First-principles data

1. hexagonal AuLaSn [P6₃mc]: PBEsol formation energy -0.90 eV per atom
2. cubic BHfRh₃ [Pm3̄m]: r2SCAN lattice constant a 4.095 Å, density 12.04 g/cm³, mean distance to the nearest neighbour 2.217 Å
3. monoclinic F₈SnSr₂ [C2/m]: HSE06+BSE binding energy of the lowest direct exciton 1.805 eV, energy of the lowest bright exciton 5.098 eV, onset of strong absorption (10 per μm) 5.082 eV, reflectance at 589 nm 3.980 %, refractive index at 589 nm 1.498
4. triclinic Cu₁₃Pd₂ [P1̄]: GAM (remark: doubtful: it includes the strain energy of another functional's geometry) formation energy 0.00 eV per atom
5. carbon tetrafluoride phase II: MN12-SX calculated smallest direct gap 11.86 eV
6. V2TiZr2N5 [R3m], -0.75% uniaxial strain along [0001]: PBEsol density of states within about 0.2 eV of the Fermi level 0.507 states/eV per atom, energy relative to the unstrained cell 0.573 meV/atom, uniaxial stress, positive in tension -2.265 GPa
7. triclinic C₄H₈N₃O₄As [P1], on the lattice of C4H8N3O4P: rVV10 (remark: doubtful: two programs disagree under rVV10) mean electron effective mass 4.96 electron masses
8. monoclinic Ag₂CdSSnTe₃ [Cm], Cm order with 50% unlike pairs: r2SCAN volume 31.4 Å³ per atom
9. SrCaFeN2 [C2/m], -0.75% uniaxial strain along [100]: HSE06 lattice constant a 11.78 Å, lattice constant b 4.964 Å, lattice constant c 7.636 Å, density 3.901 g/cm³, mean distance to the nearest neighbour 2.127 Å, shortest distance from N to its first shell of neighbours 1.890 Å
10. rhombohedral F₆ReSr [R3̄m]: DD-RSH-CAM calculated band gap 7.78 eV
11. trigonal Fe₅Ge [P3̄m1], +1% biaxial strain in the (11-20) plane: PET-OMat-S (machine-learned potential) volume 11.9 Å³ per atom
12. tetragonal AsMnNaO₄ [I4̄]: r²SCAN+SOC net magnetic moment 0.71 μB per atom
13. orthorhombic CrRu₃ [Pmmn]: HISS density of states within about 0.2 eV of the Fermi level 0.647 states/eV per atom
14. orthorhombic TaW₇ [Immm]: LAK calculated band gap 0.00 eV
15. rhombohedral ordered In₀.₈Al₀.₂P₀.₂Sb₀.₈ [R3m]: r2SCAN volume 32.1 Å³ per atom
16. monoclinic Cu₂SeTe₂ [C2/m]: r2SCAN formation energy -0.01 eV per atom
17. orthorhombic Sn₂SrZn [Cmcm]: MS-PBEl (remark: doubtful: it includes the strain energy of another functional's geometry) formation energy -0.43 eV per atom
18. cubic quadruple perovskite LaMn₇O₁₂, at 8 GPa: HSE06 largest spin moment on one atom 3.928 μB [lab value: LaMn7O12 (monoclinic quadruple perovskite I2/m, C2/m) at ambient pressure: ordered moment 3.86 μB (for Mn, 1.5 K, neutron powder diffraction)]
19. layered perovskite strontium pyroniobate [Cmc2₁], -2.4% uniaxial strain along [001]: r2SCAN volume 13.8 Å³ per atom [lab value: unstrained Sr2Nb2O7 (Cmc21): volume 13.58 Å³/atom (diffraction)]
20. InGa5BAs7 [R3m]: r2SCAN lattice constant a 3.972 Å, lattice constant c 68.53 Å, density 5.313 g/cm³, mean distance to the nearest neighbour 2.389 Å
21. orthorhombic AgNi [Pmma]: HSE06 density of states within about 0.2 eV of the Fermi level 0.290 states/eV per atom, spin polarisation near the Fermi level -14.47 %, largest spin moment on one atom 0.965 μB
22. Ta2CSeTe [P3m1]: HSE06+D3(BJ) calculated band gap 0.00 eV
23. monoclinic CdPb₆SnTe₈ [P2/m]: r2SCAN mean electron effective mass 0.16 electron masses
24. tetragonal CuInPd₂ [P4/mmm]: r²SCAN+SOC density of states within about 0.2 eV of the Fermi level 0.217 states/eV per atom